Computed values

crystal	symmetry	case	lab value	functional	remark	ΔEf [eV atom⁻¹]
hexagonal Mn₃Ni₃P₂Sb	P6̄, hexagonal	-	-	r²SCAN	doubtful: it includes the strain energy of another functional's geometry	-0.41
trigonal ClCo₂P	P3m1, trigonal	-	-	PBEsol	-	-0.12
SiC	Imm2	-	SiC (3C, F-43m): formation enthalpy -66.9 kJ/mol, or -0.347 eV/atom (300 K)	PBEsol	-	0.33
orthorhombic Fe-Co-Pd-Ni compound Fe₂Co₃PdNi₂	Pmm2, orthorhombic	-	-	PBE	-	-0.02
monoclinic B₂N₄ScY	P2/m, monoclinic	-	-	PET-OMat-S (machine-learned potential)	-	-0.36
rhombohedral ordered NiGe₀.₂₅Si₀.₇₅	R3, rhombohedral	-	-	r2SCAN+rVV10	doubtful: it includes the strain energy of another functional's geometry	-0.29
trigonal MoReS₃Se	P3m1, trigonal	-	-	PBE+D3(BJ)	-	-0.62
trigonal ordered TiS₁.₂₅Se₀.₇₅	P3m1, trigonal	P3m1-type order, 10% pairs of dissimilar atoms	-	r²SCAN	doubtful: it includes the strain energy of another functional's geometry	-1.25
WMoTe4	Pmmn	-	-	PBE	doubtful: it includes the strain energy of another functional's geometry	-0.15
tetragonal Sr₂IrPdO₆ (strontium iridium palladium oxide)	I4/m, tetragonal	-	-	LDA	doubtful: it includes the strain energy of another functional's geometry	-1.84
BaAl2ZrO6	R32	-	-	PBEsol	-	-2.99
orthorhombic Ag-In-Sn compound Ag₃In₃Sn₂	Pmm2, orthorhombic	-	-	PBE	-	0.08
trigonal CHfN₂Zr₂	P3m1, trigonal	-	-	r²SCAN	doubtful: it includes the strain energy of another functional's geometry	-1.74
rock-salt SrSe	Fm-3m	-	formation enthalpy -395.8 kJ/mol (powder, 298.15 K, aqueous solution calorimetry)	r²SCAN	-	-2.38
trigonal AsNaSeTe	P3m1, trigonal	-	-	PBEsol	-	-0.19
monoclinic O₇SiTiY₂	Cm, monoclinic	-	-	MACE-MPA-0 (machine-learned potential)	-	-3.43
Ba3Sr3Pb2S2	P-4m2	-	-	revPBE	-	-1.11
SrSn2O3	P4/nmm	-	-	rev-vdW-DF2	-	-1.73
cubic Cr₂AgTe₄ (chromium silver telluride)	Fd3̄m, cubic	-	-	PBEsol	-	-0.14
tetragonal Pb₂NbZrO₆ (lead niobium zirconium oxide)	P4/mmm, tetragonal	-	-	SevenNet-l3i5 (machine-learned potential)	-	-2.15
hexagonal LiS₃SeTeY₃	P6̄, hexagonal	-	-	SevenNet-0 (machine-learned potential)	-	-1.43
cubic perovskite potassium tin iodide	Pm3̄m, cubic	-	-	WC	-	-1.08
trigonal ordered Si₀.₂₅Ge₀.₇₅	P3m1, trigonal	-	-	LDA	-	0.03
V2PtNiSi4	Pm	-	-	LDA	-	-0.41
orthorhombic CMoNNb	Pmm2, orthorhombic	-	-	PBEsol	-	-0.73
tetragonal CN₂SeSr₆	P4/mmm, tetragonal	-	-	PBE	-	-0.35
GeGaSbS4	I-4m2	-	-	LDA	-	-0.33
orthorhombic TiW₃Si₈ (titanium tungsten silicide)	Immm, orthorhombic	-	-	r²SCAN	-	-0.33
B1 gallium nitride	-	-	GaN (P63mc): formation enthalpy -100 kJ/mol, or -0.54 eV/atom	vdW-DF-cx	doubtful: it includes the strain energy of another functional's geometry	-0.34
trigonal ordered W₀.₇₅Mo₀.₂₅Fe₂	P3m1, trigonal	-	-	r²SCAN	doubtful: it includes the strain energy of another functional's geometry	0.18
Pb3HfSn2O9	Cmmm	-	-	BLYP	-	-1.75
hexagonal NbVN₂ (niobium vanadium nitride)	P6̄, hexagonal	-	-	LDA	doubtful: it includes the strain energy of another functional's geometry	-1.52